crystal, symmetry, system, experiment, method, result
BaSiN2, No. 64, -, "optical gap 4.1 eV (roughly, at an unstated temperature), band gap 4.1 eV (powder, diffuse reflectance)", hybrid DFT (HSE06), computed minimum direct band gap 4.28 eV; computed electronic band gap Eg with SOC included 4.13 eV
Ba2GeSe4, No. 62, -, -, r²SCAN+rVV10, ΔHf -1.57 eV/atom
(210)-oriented Y3GaC surface, No. 221, -, -, DFT (r2SCAN), specific surface energy 1.44 J/m²
Pt6AlSn, P4/mmm, (112) surface, -, DFT (r2SCAN), vacuum work function 5.15 eV
NaBiTe2, No. 166, -, -, evGW0, computed band gap 1.80 eV
Hf2NbTl, No. 123, -, -, DFT (r2SCAN), bulk modulus 116 GPa
CaMgPd, Pnma, -, -, DFT (r2SCAN), modulus of elasticity in shear 24 GPa; Young's modulus (Y) 62 GPa
BSe, No. 166, -, -, "an optimally tuned hybrid (PBE-based, with a spin-orbit correction)", "computed Eg,dir − Eg,fund (OT hybrid functional) 1.47 eV"
Zr2Ga3, Fdd2, (120) surface, -, DFT (PBEsol), specific surface energy 1.78 J/m²
Sr3Co2O6, No. 167, -, -, DFT (r2SCAN), modulus of elasticity in shear 55 GPa; Young's modulus (Y) 146 GPa
ScCuIn2, I4/mmm, -, -, "RPA on RPBE's orbitals, for r²SCAN+rVV10's lowest face", surface energy in the random phase approximation 1.10 J/m²
MgZn3Se4, P-43m, (331) surface, -, r²SCAN+rVV10, specific surface energy 0.72 J/m²